First-principles data

KLaW₂O₈ (I-4) by r²SCAN => calculated VBM–CBM gap 4.57 eV
Mo2Te3Se (Pm) by r2SCAN+rVV10 => calculated VBM–CBM gap 0.88 eV
FeRuP₈ (C2) by HSE => calculated VBM–CBM gap 1.73 eV
CaCd₃O₄ (Pm-3m) by HSE => calculated VBM–CBM gap 1.26 eV
VO₂F (Pnma) by HSE => calculated VBM–CBM gap 4.09 eV
In5As3P2 (C2) by HSE => calculated VBM–CBM gap 0.81 eV [measured: In5As3P2 (alloy, F-43m): band gap 0.79 eV (film, 77 K, photoluminescence)]
TlYTe₂ (R-3m) by HSE => calculated VBM–CBM gap 1.15 eV
CsNi₂Ge₂ (I4/mmm) by r²SCAN => calculated VBM–CBM gap 0.00 eV
GaSb (Pbam) by HSE => calculated VBM–CBM gap 0.86 eV [measured: GaSb (zincblende, F-43m): band gap 0.81 eV (4 K)]
Ta₂NbNi₂RuB₄ (Pmm2) by GGA-PBEsol => calculated VBM–CBM gap 0.00 eV
RaCeN2 (Cm) by r2SCANh => calculated VBM–CBM gap 1.06 eV
InS (P-3m1) by HSE => calculated VBM–CBM gap 1.54 eV [measured: InS (orthorhombic, Pnnm): band gap 2.07 eV (4.2 K)]
rhombohedral BaCeO3 (R-3c) by r2SCANh => calculated VBM–CBM gap 3.63 eV [measured: BaCeO3 (perovskite, Pnma): band gap 3.2 eV]
Cd4SiAs4 (P21), no spin by r2SCAN+rVV10 => calculated VBM–CBM gap 0.16 eV
Li₂TiS₃ (C2/m) by r²SCAN => calculated VBM–CBM gap 1.02 eV
SiN₂S₂O₈F₆ (C2/m) by rev-vdW-DF2 => calculated VBM–CBM gap 1.82 eV
B1 KI by r2SCAN+rVV10 => calculated VBM–CBM gap 4.58 eV [measured: band gap 6.3 eV]
CdTe2 (Pa-3) by r²SCAN => calculated VBM–CBM gap 0.73 eV [measured: CdTe2 (Pa-3): band gap 1.08 eV (film, indirect gap)]
Al₅C₃N (P6₃/mmc) by HSE => calculated VBM–CBM gap 2.31 eV [measured: Al5C3N (alloy, P63/mmc): band gap 2.2 eV]
NdTaO4 (Cmc21) by r2SCANh (remark: 4f levels left out) => calculated VBM–CBM gap 4.90 eV
1T-ZrSe2 (P-3m1) by r2SCAN+rVV10 => calculated VBM–CBM gap 0.59 eV [measured: band gap 1.18 eV]
TlPbF₃ (Pnma) by HSE06 with spin-orbit coupling => calculated VBM–CBM gap 3.47 eV
Pb2Bi2Ti4O13 (Imm2) by HSE => calculated VBM–CBM gap 1.87 eV
K4Mg2TiNiAs4 (I222) by r²SCAN => calculated VBM–CBM gap 0.54 eV